antifluorite magnesium silicide, at 1.5 GPa by HSE06 hybrid DFT => theoretical direct gap Eg,dir 2.761 eV; vs measured: Mg2Si (Fm-3m) at ambient pressure: smallest direct gap 2.17 eV (roughly, at 77 K, by reflectivity)
CdZn5STe2Se3 (space group Cm) by DFT (PBEsol) (remark: doubtful) => static εr 10.7
KLi2Bi (space group Pmmn) by WC (remark: doubtful: the gap is so narrow that the bands may be inverted) => electron effective mass m* 0.09 m_0
TiNbVW (space group F-43m), -0.75% biaxial strain in the (001) plane by HSE06 hybrid DFT => lowest optical-branch frequency at the BZ center (negative for an imaginary mode) 141.8 cm-1
Ru7Cu (space group Cmm2) by DFT (PBEsol) (remark: without LO-TO splitting) => ω_max(Γ) 267 cm-1
KInS (space group P21/m), +1% biaxial strain in the (001) plane by r2SCAN meta-GGA => strain energy 0.452 meV atom⁻¹, mean biaxial stress (tension positive) 0.236 GPa
Ca2ScWO6 (space group C2/m) by r2SCAN meta-GGA => average volume per atom 12.1 Å^3/atom
ordered TaZr0.5Ti0.5N2 (space group Cmmm) by DFT (PBEsol) => lowest optical-branch frequency at the BZ center (negative for an imaginary mode) 97.47 cm-1
KNa2POS3 (space group Cm), +4.5% biaxial strain in the (001) plane, other dimensions held by DFT (PBEsol) => static εr 9.9
YZrPb (space group P4/nmm) by DFT (PBEsol) (remark: without LO-TO splitting) => ω_max(Γ) 205 cm-1
Si5C3Ge2 (space group I-4m2), +1.6% biaxial strain in the (001) plane, other dimensions held by HSE06 hybrid DFT => theoretical band-gap energy 0.00 eV
Ag4Pt2GaGe (space group P-6m2), on the lattice of Mg4Pt2GaGe by r2SCAN-L => electronic DOS in a window of about ±0.2 eV centered on the Fermi energy 0.416 states/eV per atom
NbAl3 (space group P63/mmc) by PET-OMat-S (machine-learned potential) => ΔHf -0.26 eV per atom; vs measured: NbAl3 (I4/mmm): formation enthalpy -28.4 kcal/mol (298 K)
CsSnH (space group Ama2), +2.25% shear strain between [010] and [100] by optB86b-vdW => strain energy 0.054 meV atom⁻¹, shear stress 0.023 GPa
LaAuZn2Ga (space group Imm2) by PET-OMat-S (machine-learned potential) => ΔHf -0.52 eV per atom
NbAu2 (space group P6/mmm) by PBEsol+DMFT => max. long-lived d moment (PM state) 0.138 μB, largest instantaneous d-electron local moment 1.776 μB, quasiparticle mass enhancement 1/Z 1.120
Ag2AlSn (space group P4/mmm) by DFT (PBEsol) => electronic DOS in a window of about ±0.2 eV centered on the Fermi energy 0.315 states/eV per atom, single-crystal elastic constant C11 123.3 GPa, single-crystal elastic constant C12 67.91 GPa, single-crystal elastic constant C13 69.58 GPa, single-crystal elastic constant C33 126.9 GPa, single-crystal elastic constant C44 -6.42 GPa
TiCr5 (space group C2/m), -1.6% biaxial strain in the (010) plane by r2SCAN meta-GGA (remark: without LO-TO splitting) => ω_max(Γ) 377 cm-1
Cd2Cu5O7 (space group R3m) by DFT (PBEsol) => average volume per atom 12.2 Å^3/atom
Be4CdS5 (space group I-4m2) by DFT (PBEsol) => static εr 8.4
TiRu2 (space group P-6m2) by HSE06 hybrid DFT => ΔHf -0.12 eV per atom
Ta2Co3Al (space group Cmmm) by PET-OMat-S (machine-learned potential) => average volume per atom 13.4 Å^3/atom
Cu2InCoSe4 (space group I-42m) by r2SCAN meta-GGA => electronic DOS in a window of about ±0.2 eV centered on the Fermi energy 0.469 states/eV per atom, electron spin polarization in an energy window around EF 44.19 %, maximum spin magnetic moment on a single atom 2.233 μB
CuHf3N4 (space group Pm-3m) by DFT-LDA => ΔHf -1.66 eV per atom